DFT results

CaLaPdAu (F4̄3m, No. 216)
functional: r²SCAN
electron-phonon coupling constant λ: 0.502
electron mean free path (EMFP) at room temperature: 5.484 nm

BaSr3SbBr5 (Imm2), -2.4% biaxial strain in the (010) plane
functional: DSH
calculated electronic band gap: 2.7 eV

MgZnTe₂ (P4̄m2, No. 115), -1.2% uniaxial strain along [001]
functional: PBEsol+D3(BJ)
ΔE vs. the undeformed cell: 0.417 meV/atom
uniaxial stress (+ tensile, − compressive): -0.365 GPa

YAlO₃ (yttrium orthoaluminate) (Pnma, No. 62)
functional: mBEEF
V/N: 10 Å³ per atom
observed: YAlO3 (P63/mmc): volume = 12.34 Å³/atom (diffraction)

Cs₃AgO (P6₃/mmc, No. 194)
functional: EV93
electron effective mass: 0.72 mₑ

ScZn₂SbO₆ (R3, No. 146), +3.6% uniaxial strain along [0001]
functional: r²SCAN
remark: without LO-TO splitting
highest Γ-point phonon frequency: 706 1/cm

AgIn₂BiI₆ (R3, No. 146)
functional: r²SCAN
electron effective mass: 0.41 mₑ

Se (selenium) (R3̄, No. 148)
functional: HSE06+D3(BJ)
calculated electronic band gap: 2.1 eV
observed: band gap = 1.9 eV (rhombohedral (Se6 rings))

antiperovskite Mg₃NBi
functional: WC
electron effective mass: 0.20 mₑ

SrZnGeS₄ (I4̄, No. 82)
functional: GGA-PBEsol
ε(0): 10

LaTlS₂ (R3m, No. 160)
functional: HSE
calculated electronic band gap: 2.6 eV

MgCdGe₂P₄ (I4̄, No. 82)
functional: r2SCAN+rVV10
direction-averaged hole mass m_h (harmonic mean): 0.285 mₑ

In₂AsSb (R3m, No. 160)
functional: PET-MAD-S 1.6 (machine-learned potential)
heat of formation: -0.3 eV per atom

Zr₂Ti₂GeSi (P4mm, No. 99), -1% biaxial strain in the (001) plane
functional: r²SCAN
lowest optical phonon frequency at Γ (imaginary shown as negative): 136.1 1/cm

Ti₂Pt₂Ag₂InAl (P4̄m2, No. 115)
functional: LDA
average DOS within approximately ±0.2 eV of the Fermi level: 0.498 states/eV per atom

Ga₄N₃P (Cm, No. 8)
functional: LDA
V/N: 13 Å³ per atom

VWSe₃Te (P3m1, No. 156), on the lattice of NbWSe3Te
functional: HSE06+D3(BJ)
largest single-site spin moment (m_max): 1.191 Bohr magnetons

CaPb₄S₅ (Immm, No. 71)
functional: PET-MAD-S 1.6 (machine-learned potential)
V/N: 26 Å³ per atom

SrLa₂SnO₆ (R3̄, No. 148), -4.5% uniaxial strain along [11-20], other dimensions held
functional: HSE
calculated direct band gap: 6.238 eV

PbCl4 (C2/c), at 3 GPa
functional: r2SCAN+D3(BJ)
calculated electronic band gap: 1.8 eV

Co₂SbAsSe₂ (P2₁, No. 4), on the lattice of Co2SbAsS2
functional: PBEsol+U
calculated electronic band gap: 0.5 eV

magnesium metasilicate post-perovskite
functional: r2SCAN+D3(BJ)
heat of formation: -2.9 eV per atom
observed: MgSiO3 (enstatite (α1), Pbca): formation enthalpy = -1550 kJ/mol (298 K)

CaCu5-type SrPt₅, +2.4% biaxial strain in the (10-10) plane, other dimensions held
functional: WC
average DOS within approximately ±0.2 eV of the Fermi level: 0.664 states/eV per atom
ΔE vs. the undeformed cell: 27.14 meV/atom
average in-plane normal stress (+ tensile, − compressive): 9.051 GPa

LuTeCl (P4/nmm)
functional: SevenNet-l3i5 (machine-learned potential)
V/N: 25 Å³ per atom